compound	symmetry	system	functional	remark	result	lab value
L10 NiFe	P4/mmm	+2.25% shear strain between [001] and [110]	DFT (LDA)	-	density of states within about 0.2 eV of the Fermi energy 0.745 states/eV per atom; mean carrier speed at the Fermi energy 3.905 10⁵ m/s; spin polarization ratio near the Fermi energy -11.55 %; largest local spin magnetic moment μ_spin 2.390 μ_B	unstrained NiFe (alloy, Fm-3m): ordered moment = 2.6 μB (for Fe, neutron diffuse scattering)
GaIn4Sb5	I-4, No. 82	-	PET-OMat-S (machine-learned potential)	-	cell volume per atom 35.2 Å³/atom	-
AuNi5Pt4	P4/mmm, No. 123	-	PET-OMat-S (machine-learned potential)	-	ΔEf -0.06 eV/atom	-
H4MgRb2	I4/mmm, No. 139	-	DFT (LDA)	-	conduction-band effective mass 0.41 mₑ	-
PtGe	P63/mmc	on the lattice of NiGe	DFT-r2SCAN	doubtful	mean carrier speed at the Fermi energy 11.74 10⁵ m/s	-
Cu3VZr2	P4/mmm, No. 123	-	DFT-r2SCAN	doubtful: the cells may be in different spin or electronic states, so their differences needn't come from the stated change	ΔEf 0.05 eV/atom	-
ErNbO6Pb2	Fm-3m, No. 225	-	DFT-PBEsol	-	cell volume per atom 14.3 Å³/atom	-
BaBrSbSr	R3m, No. 160	constrained to the BaSrSbI lattice	r2SCAN+rVV10+SOC	-	calculated lowest direct bandgap 1.305 eV	-
Ag4BaY	F-43m, No. 216	constrained to the BaYPt4 lattice	DFT-PBEsol	-	density of states within about 0.2 eV of the Fermi energy 0.800 states/eV per atom	-
C17Fe5NiO16	P-1, No. 2	-	HSE06+D3	-	cell volume per atom 14.9 Å³/atom	volume = 15.32 Å³/atom (296 K, diffraction)
Zr2SnSSe5	Cm	+1.6% biaxial strain in the (001) plane	r2SCAN+D3(BJ)	-	cell volume per atom 26.3 Å³/atom	-
PbGeSi4N8	I-4	-	DFT-HSE06	-	C33 303.6 GPa; C44 160.1 GPa; νH 0.284; longitudinal sound speed in the polycrystalline material 8.396 km s⁻¹; shear sound speed (polycrystalline) 4.613 km s⁻¹; θD from the mean sound velocity 691.9 K	-